Calculated properties

PtCu₃ (space group Fm3̄m, No. 225) / r2SCAN+SOC / volume per atom 12.5 Å³ per atom
hcp Y (space group P63/mmc) / PET-OMat-S (machine-learned potential) / volume per atom 32.9 Å³ per atom; vs measured: volume = 33.01 Å³/atom (diffraction)